Simulation summary

PbFeO(BO3) in Pnma / r2SCAN+U / mean atomic volume: 12.7 Å^3/atom [observed: volume = 12.43 Å³/atom (diffraction)]
Ag3SbS4 in Pmn2_1, no. 31 / r2SCAN+rVV10 / density ρ: 5.02 g/cm^3 / formation energy ΔE_cp relative to the most competing phases: 33 meV/atom / cohesive energy: 3.22 eV atom⁻¹
Mg2RuSi2 in C2/m, no. 12 / DFT (r2SCAN) / K_0: 101 GPa
Cd2OTe in I-42d / hybrid DFT (HSE06) / calculated lowest direct bandgap: 0.62 eV / density ρ: 6.42 g/cm^3 / formation energy ΔE_cp relative to the most competing phases: 108 meV/atom
CaGa4O7 in C2/c / r2SCAN's bands fitted to HSE06's (with spin-orbit coupling) / HSE06+SOC band gap of the bands used: 4.48 eV
Ca3SnTe4 in P4/mmm, no. 123 / PBEsol, with the gap widened to HSE06's / high-frequency dielectric constant with the band gap corrected to the HSE06 value: 13.0 / ε_static (E_g widened to the HSE06 value): 321.9
Cd2TeSe in R3m / r2SCAN's bands fitted to HSE06's (with spin-orbit coupling) / HSE06+SOC band gap of the bands used: 0.75 eV
Nb3Mo2Ru in P-3m1, no. 164, spin-orbit: if heavy / DFT (r2SCAN) / lowest principal value of ρ_e-ph at room temperature from r2SCAN with any correction for spin-orbit interaction: 9.84 micro-ohm cm / maximum-to-minimum directional resistivity ratio from r2SCAN with any spin-orbit coupling correction: 1.05 / phonon contribution to the resistivity at 77 K from Ziman's formula with the r2SCAN functional and any spin-orbit coupling (SOC) correction: 1.13 micro-ohm cm / d ln ρ_e-ph/dT at room temperature (r2SCAN, SOC-corrected where applicable): 0.380 % per K / τ_Drude (300 K, r2SCAN, SOC-corrected where applicable): 13.3 fs / unscreened plasma frequency (r2SCAN, spin-orbit corrected where applicable): 6.02 eV
MgZn2Te3 in Cc / AMSET without the carriers' screening of phonons (r2SCAN's bands fitted to HSE06's, with spin-orbit coupling) / fraction of hole scattering due to polar phonons in the pure crystal at 900 K: 92 % / AMSET peak σS² along the most favorable axis divided by σS² along the least favorable axis at equal p-type doping and 900 K: 1.1 / doping-optimised p-type AMSET power factor along the most favourable axis at 900 K: 14.4 μW/(cm K²) / electrical conductivity σ computed with AMSET for 10¹⁹ cm⁻³ hole doping at 900 K: 22 S/cm / AMSET carrier mobility at a p-type doping level of 10¹⁹ cm⁻³ and T = 900 K: 14 cm²/(V s)
La4CoSn (010) in C2/m, no. 12, nonmagnetic calculation / DFT (PBEsol) / work function: 2.96 eV
HfSn2 in P6/mmm / r2SCAN+rVV10 / density ρ: 10.08 g/cm^3 / formation energy ΔE_cp relative to the most competing phases: 364 meV/atom / cohesive energy: 4.50 eV atom⁻¹ / DOS at the Fermi level: 0.53 per eV per atom
SrPd3Zn2 in P6/mmm / G0W0 from r2SCAN / inelastic lifetime τ of 2 eV electrons in the G0W0 approximation: 8.5 fs / inelastic mean free path of electrons at 2 eV from one-shot GW: 6.1 nm / inelastic mean free path of electrons at 5 eV from one-shot GW: 1.4 nm / quasihole lifetime at 2 eV from one-shot GW: 16.1 fs / G0W0 hole inelastic mean free path at 2 eV: 3.4 nm
In2AlP3 in I-4m2, no. 119 / r2SCANh / formation energy per atom: -0.51 eV atom⁻¹
Heusler Co2TiGe / DFT (r2SCAN) / K_0: 199 GPa
GdY3V4O16 in C222, no. 21 / r2SCAN+U (remark: the magnetic order is undecided) / total magnetic moment per atom: 0.29 Bohr magnetons per atom
LaMg4Ni in P-62m / DFT (r2SCAN) / K_0: 48 GPa
Cr5Si in Cmmm / DFT (r2SCAN) / majority-minus-minority spin polarisation of the current: 0.00 % / lowest plasma frequency ω_p along any direction: 1.25 eV / intraband plasma frequency maximised over crystal directions: 2.44 eV / ρλ product: 19.1 10⁻¹⁶ Ω m² / resistivity–mean free path product along the most favorable axis: 14.5 10⁻¹⁶ Ω m² / ρλ figure of merit along the least favorable axis: 47.0 10⁻¹⁶ Ω m²
ZnIn2SnP4 in I-42m, temperature: 300 / Boltzmann equation in PET-MAD, on a structure that the potential relaxed and DFT didn't / wave-like tunneling fraction of κ_L at room temperature from the Boltzmann transport equation with a machine learning potential: 0.14 % / proportion of heat-carrying phonon scattering due to 4-phonon interactions at room temperature (Peierls-Boltzmann equation, machine-learning force field): 20.6 % / thermal-conductivity-weighted median phonon mean free path at room temperature from the BTE with a machine-learning interatomic potential: 387.0 nm / lattice thermal conductivity along the a axis at room temperature from the Boltzmann transport equation with a machine learning interatomic potential: 37.53 W/(m·K) / phononic thermal conductivity κ_ph parallel to the crystallographic b axis at room temperature from the BTE with a machine learning potential (MLP): 37.53 W/(m·K) / κ_L,c(300 K) from MLIP + phonon BTE: 37.49 W/(m·K)
Ga4SnSb2Te (121) in I-4, no. 82 / r2SCAN+rVV10 / surface energy σ: 0.70 J m-2
Ti3Zn2Ga in Cmmm / DFT (PBEsol) / total magnetic moment per atom: 0.00 Bohr magnetons per atom
MgZrO3 in R-3, temperature: 300, grain: 20 / hybrid DFT (HSE06) / HSE06 lattice thermal conductivity κ_lat in the c direction at room temperature from the phonon Boltzmann equation: 8.78 W/(m·K)
HfCoGa5 in P4/mmm, no. 123 / DFT (r2SCAN) / mean atomic volume: 15.7 Å^3/atom
Ba8P5Br (112) in I-4, no. 82 / r2SCAN+rVV10 (remark: may be polar) / surface energy σ: 0.66 J m-2
LiCu4FeO8 in F-43m, no. 216 / r2SCAN+U / density ρ: 5.31 g/cm^3 / formation energy ΔE_cp relative to the most competing phases: 58 meV/atom
B1 ZnO / B3LYP / mean atomic volume: 10.1 Å^3/atom [observed: ZnO (P63mc): volume = 11.90 Å³/atom (298 K, diffraction)]
La4Cu5Sb8 in P4mm / DFT (r2SCAN) / imaginary part of the interband dielectric function averaged over 800–2500 nm: 14.2 / mean absorption cross section per unit volume of a small sphere in water at wavelengths from 700 to 1350 nm: 5.9 μm² per μm³ / mean absorption cross section per unit volume of a small sphere in water at wavelengths from 400 to 700 nm: 13.3 μm² per μm³
ZrNbB4 in P6/mmm, no. 191 / DFT (r2SCAN) / defect-free London length λ_L calculated with r2SCAN, including the spin-orbit correction if any: 33 nm / clean-limit coherence length (r2SCAN, with any SOC correction): 2326 nm / λ⟨ω²⟩ (r2SCAN, with any SOC correction): 1032 meV² / α²F-weighted log-average phonon energy from r2SCAN, including any correction for SOC: 40.0 meV / thermodynamic critical magnetic field at 0 K: 3 mT
CaMg14VO16 in P4/mmm, no. 123 / r2SCAN+U / MFP above which phonons contribute half of κ_L at room temperature from the Boltzmann transport equation with r²SCAN+U: 118.3 nm / r2SCAN+U BTE 4ph share of heat-carrying phonon scattering at room temperature: 5.0 %
HgCd2Se2S in Cmc2_1, no. 36 / r2SCAN+rVV10 / K_0: 56 GPa
CuCd2AlTe4 in I-4, no. 82 / r2SCAN+rVV10 / total magnetic moment per atom: 0.00 Bohr magnetons per atom
MgPd2Si in Pnma, no. 62 / r2SCAN+rVV10 / total magnetic moment per atom: 0.00 Bohr magnetons per atom
Al2SeO6 in Pnnm, no. 58 / hybrid DFT (HSE06) / calculated energy band gap: 5.08 eV